DFT results

Within HSE06@PBE, a neutral V(N) center (site 8 of 16) in Si2GeN4 (P1) (28-atom cell) is found to have a calculated largest gap near EF of 2.233 eV, a calculated energy gap between occupied and unoccupied states of 1.327 eV, a net spin magnetic moment per cell of 1 μB and a largest local magnetic moment (spin contribution) of 0.158 μB.

The (110) surface of Fe (Im-3m) (13.6 Å film) was studied in LDA, where its surface energy γ equals 3.1 J m⁻². As measured, Fe (α (bcc), Im-3m) has a mean surface energy of 2.2 J/m².

Within revPBE, Sr2TaTiO6 (Fm-3m) is found to have an E_f of -3.0 eV/atom.

Within GGA-PBEsol, a Ga(Si) center in HfSiO4 (F-43m) (1 in 4) is found to have a net spin magnetic moment per cell of 1 μB and a largest local magnetic moment (spin contribution) of 0.094 μB.

Within HSE06@PBE, the (11-20) facet of ordered In0.5Ga0.5P0.5As0.5 (R3m) (6.2 Å film) is found to have an electron affinity of 4.4 eV.

The (10-10) facet of wurtzite MgTe (P6_3mc) (11.9 Å film) was studied in LAK (remark: doubtful: it includes the strain energy of another functional's geometry), where its surface energy γ equals 0.4 J m⁻².

The (11-20) surface of Sc3AlN4 (R-3m) (7.7 Å film) was studied in r²SCAN, where its average distance from each atom to its closest neighbor equals 2.071 Å, its geometric slab thickness excluding atomic radii equals 6.220 Å and its shortest interatomic distance d_min equals 1.936 Å.

A Nb(Ta) center in a sheet of TaMoSe4 (25% Nb) was studied in GGA-PBE, where its separation of the outermost nuclei along the surface normal equals 3.366 Å, its doped-site bond distance d_avg, averaged over the 6 nearest neighbours equals 2.597 Å and its relative change in area per atom equals -0.033 %.

The (010) surface of beta-PtI2 (P21/c) (17.0 Å film) was studied in GGA-PBEsol, where its valence band maximum below the vacuum level equals 5.5 eV.

Within GGA-PBE, Ba4Sn2TiNbO12 (I4/mmm) is found to have a ρ of 6.452 g/cm3, an average distance from each atom to its closest neighbor of 2.210 Å, a unit-cell edge length a of 5.885 Å, a cell parameter along the c axis of 16.64 Å, an average distance from Ti to its 6 nearest neighbors of 2.050 Å and an average distance from Nb to its 6 nearest neighbors of 2.036 Å.

Within PET-MAD-S 1.6 (machine-learned potential), W substituting for Nb (next to 6 N) in TaNb2CN2 (P3m1) (1 in 8) is found to have a substitutional energy of 1.8 eV.

A neutral V(Hf) center (next to 2 C and 4 N) in Hf2Ti4C3N3 (Cm) (36-atom cell) was studied in r²SCAN+rVV10, where its DOS within ~0.4 eV of EF equals 0.230 states/eV per atom.

Within GGA-PBEsol, ordered K0.25Na0.75 (Fm-3m) (remark: doubtful) is found to have an enthalpy of mixing ΔH_mix with respect to pure Im-3m potassium and Im-3m sodium of 17.74 meV/atom.

Within HSE06@PBE, an atomically thin sheet of InSe (R3m) (2 layers) is found to have a calculated VBM–CBM gap of 1.7 eV. In experiments on InSe (R3m), the optical gap is 2.84 eV (nanostructure, 1 layer, 300 K, Photoluminescence).

Within GGA-PBE, the (11-20) surface of Ge3C (R3m) (5.4 Å film) is found to have a work function φ of 4.5 eV.

Within r²SCAN, ordered Cs0.75K0.25F (Pm-3m) is found to have a maximum zone-centre vibrational frequency of the computational cell of 167.8 cm⁻¹.

Within GGA-PBEsol, ordered Na0.5Li0.5H (P4/mmm) is found to have a V/N of 11 A^3/atom.

Within GGA-PBE, a neutral V(Ni) center in Sc2Ni2In (P4/mbm) (30-atom cell, from the pure elements) (remark: doubtful: it includes the strain energy of another functional's geometry) is found to have a defect formation energy of 0.8 eV.

A P(N) center (next to 4 Ga) in ordered In0.2Ga0.8N (I-4) (1 in 15) was studied in r²SCAN, where its substitutional energy equals 1.5 eV.

The (010) facet of ordered Sb2Se1.5Te1.5 (C2/m) (8.3 Å film) was studied in TPSS, where its electron affinity equals 3.9 eV.

Pd3Pb (Pm-3m) was studied in r²SCAN, where its V/N equals 17 A^3/atom. When it is measured, the volume is 16.16 Å³/atom (diffraction).

Within rSCAN, a neutral V(Co) center in Co2CrSi Heusler alloy (32-atom cell) is found to have a DOS within ~0.4 eV of EF of 0.486 states/eV per atom, a near-EF spin polarization of 95.08 %, a net spin magnetic moment per cell of 29.02 μB and a largest local magnetic moment (spin contribution) of 2.103 μB.

Within r²SCAN, a neutral V(O) center (next to 2 Ta) in TaNbO5 (Pm) (28-atom cell, from the pure elements) is found to have a defect formation energy of 5.7 eV.

TaFe3 (Fm-3m) was studied in RPBE, where its magnetic moment equals 1.3 μB per atom.